First-principles data

When LaTeF (P4/nmm) is calculated with DFT-HSE06, the calculated band-gap energy is 1.32 eV. We ran HISS+SOC on Lu₄Ba₃O₉ (R3) (under +2.25% shear between [11̄00] and [0001]) and found that its calculated band-gap energy is 5.69 eV. In experiments on unstrained Lu4Ba3O9 (R3), the band gap is 5.64 eV (powder, diffuse reflectance). When AlIn₂P₂As (P3̄m1) is calculated with r²SCAN+rVV10, the calculated band-gap energy is 0.00 eV. We ran HSE06+D3(BJ) on Si₂Sb₂TeSe₅ (P1) (at 3 gigapascals) and found that its calculated band-gap energy is 0.64 eV. We ran GW (G0W0@HSE06) on GaAsSiSe (P3m1) and found that its calculated band-gap energy is 1.66 eV. When Cu₂W₂NbTa₃ (Pmm2) is calculated with vdW-DF-cx, the calculated band-gap energy is 0.00 eV. We ran HSE06+D3 on SiTe₂ (Ibam) and found that its calculated band-gap energy is 1.14 eV. When CaSr₃Br₈ (I4/mmm) (+1.5% uniaxial strain parallel to [001]) is calculated with B1WC, the calculated band-gap energy is 5.04 eV. We ran DFT-r2SCAN on ZnHg₄SSe₄ (R3m) and found that its calculated band-gap energy is 0.00 eV. When V₂B₃ (Cmcm) is calculated with DFT-HSE06, the calculated band-gap energy is 0.00 eV. We ran HSE06+D3 on Xe (P6₃/mmc) (at 1.5 gigapascals) and found that its calculated band-gap energy is 7.49 eV. Measurements on Xe (Fm-3m) at ambient pressure find a band gap of 9.3 eV (exciton series limit in absorption and reflection). When TiZrSe₄ (C2/m) is calculated with DFT-HSE06, the calculated band-gap energy is 0.44 eV. We ran DFT-HSE06 on K₂SiAs₂ (Ibam) and found that its calculated band-gap energy is 1.71 eV. When Cu3In2 (C2/m) is calculated with DFT-HSE06, the calculated band-gap energy is 0.00 eV. When Cu10SnGe (C2/m) (at 3 GPa) is calculated with DFT-PBEsol, the calculated band-gap energy is 0.00 eV. We ran HSE06+D3(BJ) on Sb₃InSe₂S₂Te₂ (Cm) (in the Sb₃GaSe₂S₂Te₂ lattice) and found that its calculated band-gap energy is 0.90 eV. When Sn₂SrBaSe₆ (Amm2) is calculated with DFT (LDA), the calculated band-gap energy is 0.00 eV. We ran DD-PBE0 on ScGa3Al4N8 (P3m1) and found that its calculated band-gap energy is 4.30 eV. We ran DFT-HSE06 on Cd2InAl3O8 (R-3m) (on the lattice of Zn2InAl3O8) and found that its calculated band-gap energy is 4.11 eV. We ran DFT-HSE06 on Au2CuAg2Sn (R3m) and found that its calculated band-gap energy is 0.00 eV. We ran LC-ωPBE on Ga₆Sr₄O₁₂Te (I4̄3m) (in the Sr₄Al₆O₁₂Te lattice) and found that its calculated band-gap energy is 8.53 eV. We ran HSE12s on RhPdY₂ (P4/mmm) and found that its calculated band-gap energy is 0.00 eV. We ran r²SCAN+rVV10 on SnGe₃S₄ (Pm) (-1.2% (001) biaxial strain) and found that its calculated band-gap energy is 1.00 eV. Experiment gives Ge0.75Sn0.25S (Pnma) a band gap of 1.4 eV (nanostructure, diffuse reflectance). When Hg₅Se₄Te (R3m) (+2.4% uniaxial strain parallel to [0001]) is calculated with TM, the calculated band-gap energy is 0.00 eV. When Co3RhSi8 (P422) is calculated with DFT-HSE06, the calculated band-gap energy is 0.00 eV. We ran DD-RSH-CAM on chalcopyrite CdGeP2 (I-42d) and found that its calculated band-gap energy is 1.64 eV. When CdGeP2 (I-42d) is measured, the band gap is 1.72 eV (chalcopyrite). We ran DFT-r2SCAN on W₂VTiN₄ (Amm2) and found that its calculated band-gap energy is 0.00 eV. We ran DFT (LDA) on Au2CuPS4 (I-4) and found that its calculated band-gap energy is 0.51 eV. We ran DFT-r2SCAN on Co₂N (Pnnm) (under +1.8% shear between [010] and [100]) and found that its calculated band-gap energy is 0.00 eV. When Cd₃SbBr₂Cl (Pm) is calculated with DD-PBE0, the calculated band-gap energy is 1.83 eV. When PtRb₂O₂ (Immm) is calculated with EV93, the calculated band-gap energy is 1.63 eV. We ran WC on Ca₂GeO₄ (Fddd) (in the Sr₂GeO₄ lattice) and found that its calculated band-gap energy is 3.14 eV.